1. In2AuLa5 in Pbam: DFT-r2SCAN cell volume per atom 32.1 Å³/atom
2. CaPt2Zn4 in P42/mnm: DFT-r2SCAN cell volume per atom 16.9 Å³/atom
3. ordered Hf0.5Zr0.5Mo2 in F-43m: DFT-r2SCAN cell volume per atom 18.1 Å³/atom
4. SnSc2Te4 in R-3m: vdW-DF3-opt2 cell volume per atom 30.3 Å³/atom
5. Al2SbP in I-42d: HSEsol cell volume per atom 24.1 Å³/atom
6. ZrLi2Cl6 in P-31m: r2SCAN+rVV10 cell volume per atom 22.4 Å³/atom
7. Cu2AgAsTe4 in I-42m: r2SCAN+rVV10 cell volume per atom 27.5 Å³/atom
8. Sc2CaO4 in Cmce: DFT-HSE06 cell volume per atom 14.4 Å³/atom; vs experiment: Sc2CaO4 (Pnma): volume 11.80 Å³/atom (diffraction)
9. IrFeSr4O8 in Cmmm: DFT-r2SCAN cell volume per atom 13.8 Å³/atom
10. Y2Ge in P-62m: DFT-PBEsol cell volume per atom 24.7 Å³/atom
11. SnSb3 in R-3m: r2SCAN+rVV10 cell volume per atom 29.9 Å³/atom
12. Zr2ScSi2 in P4/mbm: DFT-r2SCAN cell volume per atom 18.8 Å³/atom